First-principles data

## PdPtH6 (No. 148), ε_biax = +1.6% in the (10-10) plane
r2SCAN meta-GGA results
lowest optical phonon at the zone centre (negative if imaginary): 125.7 cm⁻¹

## TlCu3S2 (No. 12)
r2SCAN meta-GGA results
remark: without LO-TO splitting
top optical phonon: 328 cm-1

## Li2CsCl3 (No. 71)
r2SCAN meta-GGA results
energy of formation: -2.1 eV/atom

## FeCoAl2 (No. 225), under 10 GPa
PET-OMAD-S (machine-learned potential) results
bulk modulus: 228 GPa

## LiPr2O3H (Immm)
v2-sregTM results
density of states within about 0.2 eV of the Fermi level: 1.363 states/eV per atom
spin polarisation near the Fermi level: 100 %
largest spin moment on one atom: 1.888 μB

## Pb4SSe2Te (P4/mmm)
r2SCAN meta-GGA results
hole mass (harmonic mean over directions): 0.144 m_e

## ReO3-type WO3, ε_biax = +3.6% in the (111) plane
PBEsol+SOC results
volume: 14 Å³/atom
measured: unstrained WO3 (P21/c): volume 13.22 Å³/atom (diffraction)

## Ba2HfZrO6 (Fm-3m)
PET-OMat-S (machine-learned potential) results
volume: 15 Å³/atom

## BeCu2SiTe4 (No. 121)
sX-LDA results
computed smallest direct gap: 0.828 eV

## RbK2NaBr4 (No. 10), ε_biax = +3% in the (001) plane
MACE-MPA-0 (machine-learned potential) results
energy relative to the unstrained cell: 3.895 meV/atom
mean in-plane stress, positive in tension: 0.528 GPa

## Sc3CoAl3Si2 (P-62m)
DFT (PBEsol) results
energy of formation: -0.8 eV/atom

## Rb2KPdCl6 (No. 87)
vdW-DF3-opt1 results
density of states within about 0.4 eV of the Fermi level: 0.316 states/eV per atom